Simulation summary

When Na3P (Na3As type, P63/mmc) is measured, the formation enthalpy is -32 kcal/mol. Calculations on Na3P in Pm-3m with r2SCAN yield a formation energy of -0.32 eV per atom.

Calculations on Mn2CoS2O4 in Cm with PBEsol+SOC yield a magnetic moment of 0.58 μB per atom.

With r2SCAN+SOC, we obtain for cubic perovskite TaCsO3 a volume of 13.9 Å³ per atom.

With r2SCAN, we obtain for SnBa3S4 in P4/mmm an electron effective mass of 0.23 electron masses.

Calculations on Ge2SnTe4 in C2/m (-2.4% biaxial strain in the (001) plane) with PET-MAD-S 1.6 (machine-learned potential) yield an energy relative to the unstrained cell of 6.003 meV/atom and a mean in-plane stress, positive in tension of -1.313 GPa.

Calculations on TaMo2TiS8 in P-6m2 with r2SCAN+D3(BJ) yield a formation energy of -1.18 eV per atom.

Measurements on UNiGa5 (P4/mmm) find a band gap of 0 eV (a metal, no gap). With HSE06, we obtain for UNiGa5 in P4/mmm (remark: not the ground state) a calculated band gap of 0.00 eV.

Calculations on ZnAu5Na in I-4m2 with PBEsol yield a calculated band gap of 0.00 eV.

With PET-OMat-S (machine-learned potential), we obtain for NbNi2Cu3Al2 in P3m1 a volume of 13.6 Å³ per atom.

Calculations on Ni4Ge in P-1 with PET-OMat-S (machine-learned potential) yield a lowest optical phonon at the zone centre (negative if imaginary) of 109.7 cm⁻¹.

Experimentally, SiO2 (amorphous, fused quartz) has a refractive index of 1.46 (visible). Calculations on fluorite-type SiO2 in Fm-3m with HSE06+BSE yield a refractive index at 589 nm with excitons of 2.020.

Calculations on Cr3HfCN3 in P4/mmm with r2SCAN yield a formation energy of -0.82 eV per atom.

Experimentally, SnFe3 (P63/mmc) has an ordered moment of 2.27 μB (single crystal, for Fe, 2 K, SQUID saturation magnetisation per Fe). With PBEsol, we obtain for SnFe3 in P6_3/mmc a density of states within about 0.2 eV of the Fermi level of 0.660 states/eV per atom, a spin polarisation near the Fermi level of -7.64 % and a largest spin moment on one atom of 2.239 μB.

With r2SCAN, we obtain for SnZrScN in P-6m2 a density of states within about 0.2 eV of the Fermi level of 0.340 states/eV per atom.

Calculations on Ti3CrCN in Amm2 with vdW-DF2 yield a calculated band gap of 0.00 eV.

Calculations on Al2In4Sb3As3 in P-4m2 ((001) in-plane biaxial strain of +2.4%, no out-of-plane cell relaxation) with TASK yield a calculated band gap of 0.53 eV.

With optB88-vdW, we obtain for NbW2S6 in Cm a density of states within about 0.2 eV of the Fermi level of 0.333 states/eV per atom.

With HSE06, we obtain for GaPtV in P6_3/mmc (remark: not the ground state; doubtful) a bulk modulus of 198 GPa.

With r2SCAN, we obtain for Sn2Rh3Ca in P6/mmm (remark: doubtful) a density of states within about 0.2 eV of the Fermi level of 0.358 states/eV per atom.

Calculations on V2Sn in I4/mmm with r2SCAN yield a lattice constant a of 3.257 Å, a lattice constant c of 8.882 Å, a density of 7.774 g/cm³, a mean distance to the nearest neighbour of 2.644 Å, a shortest distance from Sn to its first shell of neighbours of 2.791 Å and a longest distance from Sn to its first shell of neighbours of 2.833 Å.

With r2SCAN, we obtain for Cd5Mg2S5Se2 in Cm a hole mass (harmonic mean over directions) of 0.485 m_e and a median energy of the optical transitions of 6.216 eV.

With HSE06+D3(BJ), we obtain for C4H9Cl2F3O3PTeSb in P21/c an electron effective mass of 1.28 electron masses.

With MACE-MPA-0 (machine-learned potential), we obtain for Ga2InB2P5 in R3m an elastic constant C44 of 32.72 GPa, a Poisson's ratio (Hill average) of 0.319, a Vickers hardness (empirical estimate) of 5.263 GPa, a longitudinal speed of sound in a polycrystal of 5.735 km/s, a transverse speed of sound in a polycrystal of 2.959 km/s and an elastic Debye temperature of 376.6 K.

With PBEsol, we obtain for YGe2 in I4/mmm a volume of 20.3 Å³ per atom.